Computed values

When the Pu-Zn compound PuZn2 (Fd-3m, No. 227) is calculated with r²SCAN, the colour CIELAB (L*) is 84, the colour CIELAB (a*) is 2, the colour CIELAB (b*) is 7 and the colour CIELAB (C*) is 7.
When MgNiGe2O6 (C2/c, No. 15) is calculated with r²SCAN+U, the hole mass (at 17° from a) is 4.6 m_e, the hole mass (along b) is 5.8 m_e and the hole mass (at 17° from the normal to the ab plane) is 16 m_e.
When delta-GeS2 (I41/acd, No. 142) is calculated with HSE, the computed least direct gap is 3.37 eV and the computed band gap with spin-orbit coupling is 3.36 eV. In the lab, GeS2 (amorphous) shows an optical gap of 3.15 eV.
When LaMnN3 (P-1) is calculated with r²SCAN, the energy above hull is 59 meV/atom, the cohesive energy is 5.18 eV/atom and the density is 5.77 g/cm³.
We ran r²SCAN+U+rVV10 on CsKCuCl4 (P21/m) and found that its field gradient Vzz (Cs) is -0.74 ×10²¹ V/m², its field gradient's asymmetry (Cs) is 0.50, its quadrupole coupling size (Cs) is 0.062 MHz, its highest NQR line (Cs) is 0.013 MHz, its field gradient Vzz (K) is 1.41 ×10²¹ V/m² and its field gradient's asymmetry (K) is 0.15.
We ran r²SCAN on Ba2LaRuO6 (R-3) and found that its largest spin moment within a sphere is 1.61 μB. As measured, Ba2LaRuO6 (P-1) has an ordered moment of 1.96 μB (powder, for Ru, neutron diffraction).
We ran r²SCAN shifted to the HSE06 gap+SOC on TlHIBr (R3m, No. 160) and found that its refractive index at long wavelengths is 1.94, its electronic permittivity is 3.78, its refractive index at 589 nm is 2.04, its birefringence at long wavelengths is 0.208, its birefringence at 589 nm is 0.234 and its Abbe number is 13.
We ran r²SCAN on HfTiCu2Si4 (hafnium titanium copper silicide) (P4mm, No. 99) and found that its resistivity times mean free path along worst axis is 19.1 ×10⁻¹⁶ Ω m².
We ran r²SCAN on La2Ag2Al3 (C2/m) and found that its permittivity at 633 nm (ε1) is -3.5 and its permittivity at 633 nm (ε2) is 20.
When Li2LaNpO2Se2 (P4mm) is calculated with r²SCAN, the quadrupole coupling size (La) is 39.5 MHz, the highest NQR line (La) is 8.47 MHz, the field gradient Vzz (O) is 0.70 ×10²¹ V/m², the field gradient's asymmetry (O) is 0.98, the quadrupole coupling size (O) is 0.436 MHz and the highest NQR line (O) is 0.116 MHz.
When MoO2(TeO3) (Cc) is calculated with r²SCAN, the mean electron effective mass is 2.70 electron masses.
When SrScCmO4 (Cmc21) is calculated with r²SCAN, the mean Bader basin volume (Sr) is 16.4 Å³, the mean Bader basin volume (Sc) is 8.0 Å³, the mean Bader basin volume (Cm) is 18.5 Å³ and the mean Bader basin volume (O) is 14.4 Å³.
We ran r²SCAN shifted to the HSE06 gap on SrCmIO6 (P-31c) and found that its onset of direct absorption at 1 per μm is 4.18 eV, its computed onset above band gap is 0.55 eV, its onset of direct absorption at 10 per μm is 4.73 eV, its direct absorption at 589 nm is 0.00 per μm and its efficiency of an ideal solar cell 0.5 μm thick by direct absorption is 0.0 %.
We ran r²SCAN on Cs2BaPu3O12 (cesium barium plutonium oxide) (P-1, No. 2) and found that its nearest neighbours (Pu–O) is 1.79 Å, its nearest neighbours (Ba–O) is 2.78 Å and its nearest neighbours (Cs–O) is 2.99 Å.
When the Cs-Na-Au compound CsNaAu2 (Pnma, No. 62) is calculated with r²SCAN, the computed least direct gap with spin-orbit coupling is 0.80 eV.
We ran r²SCAN+rVV10 on PdSb3 (Im-3) and found that its states at Fermi level with spin-orbit coupling is 0.55 per eV per atom.